Calculated properties

Cu4RhW (space group F-43m) by DFT-PBEsol => calculated band gap 0.0 eV
AgAuSr (space group P-6m2) by WC => calculated band gap 0.0 eV
PtRuO4 (space group Cmmm) by DFT-HSE06 (remark: doubtful) => calculated band gap 0.2 eV
AlHg2CuS4 (space group I-42m) by DFT-HSE06 => calculated band gap 1.5 eV
CoGe (space group P6/mmm) by DFT-HSE06 => calculated band gap 0.0 eV; vs measured: CoGe (P213): band gap = 0 eV (metallic, no gap)
Cu4SnTe4 (space group I-42m) by DFT-HSE06 => calculated band gap 0.0 eV
GaAs, +1% isotropic strain within the (110) plane by MGGAC => calculated band gap 1.8 eV; vs measured: unstrained GaAs (F-43m): band gap = 1.42 eV (298 K, direct)
YCu3B2 (space group P6/mmm) by r2SCAN+SOC => calculated band gap 0.0 eV
Cu3AuY2 (space group P4mm) by HSE03+SOC => calculated band gap 0.0 eV
monoclinic AgCNS by DD-RSH-CAM => calculated band gap 4.5 eV; vs measured: AgCNS (C2/c): band gap = 3.4 eV (powder, nanostructure, diffuse reflectance)
SbNTe (space group P21/c) by HSE06+D3(BJ) => calculated band gap 1.1 eV
ZrAlC2 (space group P4/mmm) by DFT-HSE06 => calculated band gap 0.0 eV
In2Al2PSb3 (space group P3m1) by optB88-vdW => calculated band gap 0.0 eV
InTaO4 (space group I41/a), on the lattice of BiTaO4 by HISS => calculated band gap 4.7 eV
InS (space group Pnnm) by PBE0-1/3 (remark: doubtful: the result may owe much to the strain of another method's geometry) => calculated band gap 3.4 eV; vs measured: band gap = 1.9 eV (single crystal, 300 K, optical measurements)
CuZnZr (space group P-6m2), using the ZrAuCu cell parameters by DFT-HSE06 => calculated band gap 0.0 eV